Simulation summary

PBE+D3(BJ) run on HfPI in #156 (remark: without LO-TO splitting) finished: top zone-centre optical mode = 306 cm-1
PBE run on wurtzite ZnSe, +2% biaxial strain in the (0001) plane (remark: without LO-TO splitting) finished: top zone-centre optical mode = 201 cm-1; vs measured: unstrained ZnSe (zincblende, F-43m): highest zone-centre phonon 207 cm⁻¹ (Raman scattering)
SevenNet-l3i5 (machine-learned potential) run on PbGe₇ in #25 (remark: without LO-TO splitting) finished: top zone-centre optical mode = 226 cm-1
PBEsol run on GaNbC₂ in #186 (remark: without LO-TO splitting) finished: top zone-centre optical mode = 814 cm-1